Simulation summary

Formula & Space group & Case & Method & Remark & Result & experiment \\
\hline
lanthanum zirconium oxide pyrochlore & - & -1% uniaxial strain along [111] & PET-OMat-S (machine-learned potential) & - & strain energy Es 1.002 meV atom⁻¹; stress along the uniaxial loading direction (positive for tension) -2.206 GPa & - \\
Sr2CuO3 & Immm & -1.6% biaxial strain in the (001) plane & PBE & - & cell volume per atom 14.6 Å3/atom & unstrained Sr2CuO3 (Immm): volume 14.54 Å³/atom (diffraction) \\
CaF2-type nickel disilicide & - & +2.4% biaxial strain in the (001) plane & PBEsol & - & electronic density of states near the Fermi level (within about 0.2 eV) 0.305 states/eV per atom; Fermi velocity averaged over the Fermi surface 6.781 10⁵ m/s & - \\
La₂NiIn₅Ga₅ & I4̄m2, tetragonal & +1.6% biaxial strain in the (001) plane, other dimensions held & WC & - & electronic density of states near the Fermi level (within about 0.4 eV) 0.391 states/eV per atom & - \\
C15 NbCr2 & Fd-3m & +2% biaxial strain in the (111) plane, other dimensions held & PBE & - & average nearest-neighbour interatomic distance 2.610 Å; smallest first-neighbour distance of niobium 2.890 Å; d_max from Nb to its first coordination shell 3.058 Å & - \\
WTiO₄ & Cmmm, orthorhombic & +1% biaxial strain in the (010) plane & PBE & - & unit-cell edge length a 6.752 Å; lattice parameter b 6.895 Å; length of lattice vector c 2.904 Å; ρ_calc 7.264 g/cm^3; average nearest-neighbour interatomic distance 2.003 Å; smallest first-neighbour distance of tungsten 1.990 Å & - \\
FeZnSSe & Cm, monoclinic & - & PBE & - & cell volume per atom 21.0 Å3/atom & - \\
BaSrNCl & R3m, rhombohedral & - & SevenNet-l3i5 (machine-learned potential) & without LO-TO splitting & ω_max(Γ) 347 cm-1 & - \\
Sr₂TiRuO₆ & I4/m, tetragonal & - & PBEsol & doubtful & formation energy per atom -2.61 eV/atom & - \\
B2NP & P-3m1 & - & rev-vdW-DF2 & - & cell volume per atom 7.8 Å3/atom & - \\
L12 FePd₃ & - & +2.4% biaxial strain in the (110) plane, other dimensions held & MACE-MPA-0 (machine-learned potential) & - & strain energy Es 20.05 meV atom⁻¹; mean biaxial stress (tension positive) 8.499 GPa & - \\
Hf₃Zr₃Al₆C₁₀ & P3m1, trigonal & at 5 GPa & PBE & - & unit-cell edge length a 3.321 Å; length of lattice vector c 27.34 Å; ρ_calc 6.937 g/cm^3; average nearest-neighbour interatomic distance 2.129 Å; smallest first-neighbour distance of aluminum 1.917 Å; d_max from Al to its first coordination shell 2.046 Å & - \\
Mg₆Zn₂BN & P4/mmm, tetragonal & - & WC & - & calculated bandgap 0.00 eV & - \\
Co₂FeCd & Fm3̄m, cubic & on the lattice of Co2FeAl & LDA (VWN) & - & electronic density of states near the Fermi level (within about 0.2 eV) 0.728 states/eV per atom; Fermi velocity averaged over the Fermi surface 2.694 10⁵ m/s; spin polarisation of the electronic states near the Fermi level -46.80 %; largest local spin magnetic moment μ_spin 2.594 μB & - \\
calcium metal (Ca) & I4/mmm, tetragonal & - & LDA & - & cell volume per atom 37.7 Å3/atom & Ca (Fm-3m): volume 43.63 Å³/atom (299 K, diffraction) \\
β-bismuth(I) iodide & - & - & PBE+D3(BJ) & - & average electron effective mass 0.15 mₑ & electron mass 0.15 m_e (2.6e+18 carriers per cm³, in the basal plane, Shubnikov-de Haas cyclotron mass) \\